DFT results

Mg2ZnO3 [C2/m], +0.75% biaxial strain in the (001) plane by DFT (PBEsol) → theoretical band gap 2.6 eV
In2AlAs3 [I-4m2], on the lattice of In2AlP3 by PBE0@PBE → theoretical band gap 2.4 eV
WZ InP by GW (G0W0 from PBE) → theoretical band gap 1.1 eV; vs experiment: InP (P63mc): band gap 1.42 eV (nanostructure, 300 K, photoluminescence)
half-Heusler HfPtGe [F-43m, #216] by GW (G0W0 from PBE) → theoretical band gap 1.4 eV
ordered Cd0.5Zn0.5Se [R3m, #160] by DFT (PBEsol) → theoretical band gap 0.6 eV; vs experiment: Cd0.5Zn0.5Se (alloy, F-43m): band gap 2.1 eV (experimental value quoted from Adachi's 2009 compilation)
ordered In0.75Al0.25Sb0.25As0.75 [P3m1, #156] by PBE+D3(BJ) → theoretical band gap 0.0 eV
wurtzite GaAs, (0001) biaxial strain, ε = -1.5% by HSE06 hybrid DFT → theoretical band gap 1.1 eV; vs experiment: unstrained GaAs (sphalerite, F-43m): band gap 1.42 eV (298 K)
Al1 Ga2 N3 [I-4m2, #119] by RPBE → theoretical band gap 2.0 eV; vs experiment: Al1 Ga2 N3 (alloy, P63mc): band gap 4.09 eV (film, photoluminescence peak)
baddeleyite-type TiO2 [P21/c] by GW (G0W0 from PBEsol) → theoretical band gap 3.7 eV; vs experiment: TiO2 (I41/amd): band gap 3.4 eV
rhombohedral BaTiO3 [R3m], -3% uniaxial strain along [0001] by GW (G0W0 from PBEsol) → theoretical band gap 3.7 eV; vs experiment: unstrained BaTiO3 (P4mm): band gap 3.2 eV
O6 Si2 Zr1 [C2, #5], +1% [100] uniaxial strain by GLLB-SC → theoretical band gap 8.9 eV
Zn4HfSiO8 [I-4] by DFT (PBE) → theoretical band gap 2.4 eV